HgAuSF in P2₁/c, no. 14 | r²SCAN+D4 | average volume per atom: 20.6 Å³/atom
GdTaB3 in P21/m | PBE | average volume per atom: 12.2 Å³/atom
silver iodide in Fm3̄m, no. 225 | r²SCAN+rVV10 | average volume per atom: 27.9 Å³/atom [experimental value: AgI (P6mm): volume = 34.45 Å³/atom (diffraction)]
RuSi₃C₂ in P4̄m2, no. 115 | r2SCAN | average volume per atom: 11.2 Å³/atom
NaMo3Te3 in P63/m | r2SCAN | average volume per atom: 25.1 Å³/atom
Cs₂Co₃O₆ in P1, no. 1 | r²SCAN+U | average volume per atom: 17.9 Å³/atom
TiCrH₄ in C2/m, no. 12 | r2SCAN | average volume per atom: 6.8 Å³/atom
Ca₃AsBr₃ in Pm3̄m, no. 221 | r2SCAN | average volume per atom: 29.6 Å³/atom
CsLa2CuSe4 in Cmcm | r2SCAN | average volume per atom: 30.5 Å³/atom [experimental value: volume = 29.83 Å³/atom (diffraction)]
SrAuN in C2/m | r2SCAN | average volume per atom: 21.6 Å³/atom
Cs₂RbMnCl₆ in I4/m, no. 87 | r²SCAN+rVV10 | average volume per atom: 31.5 Å³/atom
palladium tetrafluoride in Cmce, no. 64 | r²SCAN+rVV10 | average volume per atom: 11.6 Å³/atom [experimental value: PdF4 (Fdd2): volume = 12.57 Å³/atom (diffraction)]
LiYbSn in F4̄3m, no. 216 | PBE | average volume per atom: 25.0 Å³/atom
Ag3AuTe2 in Pc | r²SCAN+rVV10 | average volume per atom: 24.2 Å³/atom [experimental value: Ag3AuTe2 (I4132): volume = 23.37 Å³/atom (diffraction)]
NaMn₂AsTe in I4mm, no. 107 | r²SCAN+rVV10 | average volume per atom: 24.1 Å³/atom
Ag₃PSe₄ in Pmn2₁, no. 31 | r2SCAN | average volume per atom: 24.4 Å³/atom